Calculated properties

Task: estimate the HSE06 result for the CdHgS2(11-20) surface (R3m, #160) (8.4 Å thick).
Answer: theoretical bandgap 2.0 eV

Task: estimate the LDA result for PbSi5GeC5 (Cm, #8).
Answer: D(E) averaged from about 0.4 eV below to about 0.4 eV above E_F 0.092 states/eV per atom

Q: What does PBE+D3(BJ) give for Cl substituting for S (site 2 of 2) in MoSeS (C2/m) (1 in 8)?
A: The cell length a is 25.52 Å, the cell parameter along the b axis is 3.209 Å, the lattice parameter c is 5.550 Å, the ⟨d⟩ from the doped site to its 3 NNs is 2.491 Å and the change in average atomic volume is -0.088 %.

Task: estimate the PBEsol result for KScBr4 (Cmmm) (remark: doubtful).
Answer: electron effective mass 1.54 m_0

Task: estimate the PBE+D3(BJ) result for InSbTe3 (R3m, #160) (remark: doubtful).
Answer: D(E) averaged from about 0.2 eV below to about 0.2 eV above E_F 0.170 states/eV per atom

Q: What does PBE give for MgCuAl2 (Cmcm)?
A: The D(E) averaged from about 0.4 eV below to about 0.4 eV above E_F is 0.270 states/eV per atom.

Q: What does HSE06@PBE give for a (111) slab of Na2S (t ≈ 11 Å, outermost Na atoms replaced with Li)?
A: The theoretical bandgap is 3.7 eV.

Q: What does MACE-MPA-0 (machine-learned potential) give for the FeTaO4(001) surface (P2_1/c, #14) (10.2 Å thick) (remark: not the ground state)?
A: The surface energy is 1.1 J/m^2.

Task: estimate the PBE result for a (110) slab of MgZnO2 (~8 Å thick ({100} of the parent cubic lattice), outermost Zn replaced by Fe).
Answer: vacuum work function 2.6 eV

Task: estimate the optB86b-vdW result for In_{Si} in a sheet of SiTe2 (25% In doping) (remark: doubtful).
Answer: vacuum work function 5.1 eV

Q: What does PBE0@PBE give for the AlN(110) surface (Fm-3m, #225) (5.7 Å thick)?
A: The electron affinity (EA) is 3.2 eV.
In the lab, AlN (phase not stated) shows an electron affinity of 1.9 eV (clean surface, approximate).

Q: What does revTPSS give for V_{O}^{0} (site 2 of 5) in Mg2CdZn2O5 (R3m, #160) (30-atom supercell, referenced to the pure elements) (remark: doubtful: it includes the strain energy of another functional's geometry)?
A: The formation enthalpy is 5.2 eV.

Task: estimate the revPBE+D3(BJ) result for Ga_{In} in InP (substitution level 1/16) (remark: doubtful: it includes the strain energy of another functional's geometry).
Answer: ΔE_sub -0.4 eV

Task: estimate the r2SCAN+D4 result for the SrAl4(100) surface (I4/mmm, #139) (8.8 Å thick).
Answer: vacuum work function 3.7 eV
In experiments on SrAl4 (body-centred tetragonal, I4/mmm), the work function is 3.05 eV (film, (001) face, UPS secondary electron cutoff).

Task: estimate the PBEsol result for LaTi2BiO6 (Pmm2, #25) (remark: doubtful).
Answer: D(E) averaged from about 0.4 eV below to about 0.4 eV above E_F 0.328 states/eV per atom and spin polarization near the Fermi level 18.70 %

Task: estimate the LDA result for the alpha-CsCl(110) surface (Pm-3m, #221) (14.1 Å thick).
Answer: surface energy 0.2 J/m^2